With HSEsol, we obtain for Ge$_{2}$Bi$_{2}$Te$_{5}$ (R3m, no. 160) a theoretical minimum direct band gap of 0.542 eV.
Calculations on RuYNaH$_{6}$ (F$\bar{4}$3m, no. 216) with DD-RSH-CAM+SOC yield a theoretical minimum direct band gap of 5.026 eV.
With rev-vdW-DF2, we obtain for TeSe$_{2}$ (C2/m, no. 12) (under biaxial strain of -4.5% in the (100) plane) a theoretical minimum direct band gap of 0.690 eV.
Calculations on SnZrO$_{4}$ (I4$_{1}$md, no. 109) with GW (G0W0@HSE06) yield a theoretical minimum direct band gap of 4.641 eV.
Calculations on Pb6CdSTe6 (R3m) (+1.5% biaxial strain in the (0001) plane) with HSE yield a theoretical minimum direct band gap of 1.004 eV, an energy difference ΔE with respect to the unstrained lattice of 3.000 meV/atom and a mean in-plane normal stress in the tension-positive convention of 0.974 GPa.
Calculations on ZnMgK$_{2}$As$_{2}$ (P$\bar{4}$m2, no. 115) with DD-PBE0 yield a theoretical minimum direct band gap of 1.223 eV.
Calculations on wurtzite BeO (under biaxial strain of -1% in the (10$\bar{1}$0) plane) with MN12-SX yield a theoretical minimum direct band gap of 9.740 eV. Experiment gives unstrained BeO (wurtzite, P63mc) a band gap of 10.6 eV.
Calculations on ordered ZnS$_{0.8}$Te$_{0.2}$ (I$\bar{4}$, no. 82) with DSH yield a theoretical minimum direct band gap of 3.440 eV.
With B3PW91, we obtain for Cd2Hg2SeTe3 (R3m) a theoretical minimum direct band gap of 0.555 eV.
Calculations on BeBaSiO$_{4}$ (Cm, no. 8) with HSE yield a theoretical minimum direct band gap of 6.379 eV.
Calculations on In$_{2}$Ba$_{3}$O$_{6}$ (I4/mmm, no. 139) ([110] axis strained by +2%, remaining dimensions unchanged) with MS1 yield a theoretical minimum direct band gap of 1.698 eV.
With GW (G0W0@r²SCAN), we obtain for ordered In$_{0.6}$Al$_{0.4}$As (R3m, no. 160) ([0001] axis strained by +4.5%, remaining dimensions unchanged) a theoretical minimum direct band gap of 0.593 eV.
Calculations on CaB$_{2}$GeO$_{6}$ (R$\bar{3}$, no. 148) with TM yield a theoretical minimum direct band gap of 5.022 eV.
Calculations on HP-Bi$_{2}$O$_{3}$ (under biaxial strain of -0.8% in the (0001) plane) with r²SCAN0+SOC yield a theoretical minimum direct band gap of 3.694 eV, an energy difference ΔE with respect to the unstrained lattice of 0.769 meV/atom and a mean in-plane normal stress in the tension-positive convention of -0.948 GPa. In the lab, unstrained Bi2O3 (β, tetragonal, P-421c) shows a band gap of 2.58 eV.
Calculations on BS (R3m) with DD-r²SCANH yield a theoretical minimum direct band gap of 4.566 eV.
With r²SCAN, we obtain for ZrHf$_{2}$SiO$_{8}$ (I$\bar{4}$2m, no. 121) (in the Hf$_{2}$ZrGeO$_{8}$ lattice) a theoretical minimum direct band gap of 4.589 eV.